{"compound": "Al3InBP5", "space_group": "R3m", "system": "lattice parameters set to InAl3BAs5 values", "method": "r2SCAN meta-GGA", "optical absorption threshold at 10 per micron [eV]": 2.538, "reflectivity R(λ = 589 nm) [%]": 30.32, "n at 589 nm": 3.445, "extinction coefficient κ (λ = 589 nm)": 0.139, "n at 193 nm": 1.416, "extinction coefficient κ (λ = 193 nm)": 2.642}
{"compound": "Fe3Pt2Mn3", "space_group": "R-3m", "system": "4.5 GPa", "method": "DFT (PBEsol)", "remark": "not the ground state", "density of states N(E) averaged over approximately EF ± 0.2 eV [states/eV per atom]": 1.088, "spin polarization ratio near the Fermi energy [%]": 7.59, "max. atomic spin moment ms [Bohr magnetons]": 3.003}
{"compound": "PtCoGeSi", "space_group": "Pmc21", "method": "r2SCAN meta-GGA", "density of states N(E) averaged over approximately EF ± 0.2 eV [states/eV per atom]": 0.198}
{"compound": "Cu3PS4", "space_group": "P-43m", "method": "r2SCAN meta-GGA", "volume per atom [A^3/atom]": 17.1, "experiment": "Cu3PS4 (Pmn21): volume = 17.52 Å³/atom (diffraction)"}
{"compound": "InCuCoCr", "space_group": "P4/nmm", "method": "MS1", "density of states N(E) averaged over approximately EF ± 0.2 eV [states/eV per atom]": 0.572, "spin polarization ratio near the Fermi energy [%]": 41.17, "max. atomic spin moment ms [Bohr magnetons]": 2.936}
{"compound": "Sr3GeS", "space_group": "Pm-3m", "method": "PBEsol+SOC", "volume per atom [A^3/atom]": 34.1}
{"compound": "FeRhNi4", "space_group": "Amm2", "system": "+2% biaxial strain in the (001) plane, other dimensions held", "method": "PET-OMat-S (machine-learned potential)", "elastic strain energy [meV atom⁻¹]": 11.77, "direction-averaged in-plane stress σip (positive for tension) [GPa]": 7.859}
{"compound": "rock-salt SrO", "space_group": "Fm-3m", "system": "+2% biaxial strain in the (110) plane", "method": "r2SCAN meta-GGA", "calculated minimum vertical band gap [eV]": 3.833, "experiment": "unstrained SrO (NaCl type, Fm-3m): smallest direct gap = 5.79 eV (single crystal, 2 K, direct gap at X point)"}
{"compound": "Cr2Sr2O5", "space_group": "Pmmm", "system": "spin-unpolarized", "method": "r2SCAN meta-GGA", "volume per atom [A^3/atom]": 12.2}
{"compound": "PtSn2TaTe8", "space_group": "P3m1", "method": "DFT-LDA", "remark": "doubtful: it includes the strain energy of another functional's geometry", "formation energy [eV per atom]": -0.13}
{"compound": "GaAl4N5", "space_group": "I-4m2", "method": "r2SCAN meta-GGA", "volume per atom [A^3/atom]": 10.6}
{"compound": "Mn2FeIr2CoAl2", "space_group": "P-4m2", "method": "DFT (PBEsol)", "C13 [GPa]": 196.2, "C33 [GPa]": 296.2, "C44 [GPa]": 157.8, "max. atomic spin moment ms [Bohr magnetons]": 2.826, "Poisson's ratio (Voigt–Reuss–Hill average)": 0.312, "longitudinal acoustic velocity (polycrystalline average) [km s⁻¹]": 5.691}